Calculated properties

tetragonal ordered Cd0.6Zn0.4Te (space group I-4m2) was studied in DD-RSH-CAM, where its calculated bandgap energy equals 2.0 eV. Measurements on Cd0.6Zn0.4Te (alloy, F-43m) find a band gap of 1.84 eV (film, 4.5 K, exciton photoluminescence plus binding energy).

Within r2SCAN+D3(BJ)-ATM, Cd2GeSe4 (space group I-42m) (+1.6% biaxial strain in the (001) plane) is found to have a calculated bandgap energy of 1.7 eV.

Within GGA-PBEsol, monoclinic ordered Sc0.5Ga0.25Al0.25N (space group P2/m) (+2% [100] uniaxial strain, lateral dimensions fixed) is found to have a calculated bandgap energy of 1.1 eV.

Within vdW-DF2, orthorhombic InS (space group Pnnm) ((100) in-plane biaxial strain of -1.2%) is found to have a calculated bandgap energy of 1.3 eV. In experiments on unstrained InS (Pnnm), the band gap is 1.9 eV (single crystal, 300 K, optical measurements).

triclinic HgAl2SeTe3 (space group P1) was studied in B1WC, where its calculated bandgap energy equals 2.0 eV.

tetragonal AlB4N5 (space group I-4) (at 8 gigapascals) was studied in HSE, where its calculated bandgap energy equals 5.4 eV.

Within GGA-PBEsol, orthorhombic AlNbO4 (space group Pnc2) is found to have a calculated bandgap energy of 3.1 eV.

Within LDA, trigonal LuGa3Al2P6 (space group P3m1) is found to have a calculated bandgap energy of 1.0 eV.

Within HSE, InO (space group Immm) is found to have a calculated bandgap energy of 1.6 eV.

trigonal Ti3SO5 (space group P31m) was studied in HSEsol, where its calculated bandgap energy equals 3.3 eV.

Within HSE, rhombohedral Hf2Cr3Mn (space group R-3m) (+3.6% [11-20] uniaxial strain, lateral dimensions fixed) is found to have a calculated bandgap energy of 0.0 eV.

GeInF5 (space group C2/c) was studied in sX-LDA, where its calculated bandgap energy equals 4.4 eV.